cadmium mercury magnesium telluride CdHg2MgTe4 (I-4, No. 82) by DFT-r2SCAN => lowest zone-centre optic mode frequency (negative when imaginary) 23.48 cm-1
ScBa2O3F (P4/nmm, No. 129), using the Ba2YO3F cell parameters by DFT-r2SCAN => ε(0) 42.2
WMnFeAl (F-43m) by SevenNet-0 (machine-learned potential) => V/N 12.8 Å3/atom
Ca2OTe (I-42d, No. 122), using the Cd2OTe cell parameters by SevenNet-l3i5 (machine-learned potential) (remark: without LO-TO splitting) => highest optical phonon frequency at Γ 450 cm-1
NiCdC2O6 (R-3, No. 148), +1% isotropic strain within the (0001) plane by SevenNet-0 (machine-learned potential) (remark: without LO-TO splitting) => highest optical phonon frequency at Γ 1343 cm-1
C54 titanium disilicide (Fddd, No. 70), -2.4% isotropic strain within the (001) plane by MS-PBEl => V/N 13.5 Å3/atom [experiment: unstrained TiSi2 (Fddd): volume 14.14 Å³/atom (diffraction)]
InGaTe2 (P3m1) by rVV10 (remark: without LO-TO splitting) => highest optical phonon frequency at Γ 228 cm-1
Si4GeSn3 (Pmm2), -0.8% biaxial strain in the (010) plane by DFT-r2SCAN => maximum first-shell bond length around silicon 2.572 angstrom, strain along the (010) plane normal 0.420 %
CdGePBi (I212121, No. 24) by r²SCAN+D3(BJ) => ΔEf 0.07 eV/atom
Mo-Ir-Zn compound MoIr2Zn (Cmmm, No. 65) by DFT-HSE06 => calculated VBM–CBM gap 0.00 eV
CdS (cadmium monosulfide) (R3m, No. 160) by MACE-MPA-0 (machine-learned potential) (remark: without LO-TO splitting) => highest optical phonon frequency at Γ 274 cm-1 [experiment: CdS (F-43m): highest zone-centre phonon 246 cm⁻¹ (film, 4.1 nm, 100 K, in situ resonant Raman)]
AgScS2 (P-4m2) by DFT-PBEsol => bulk modulus 65 GPa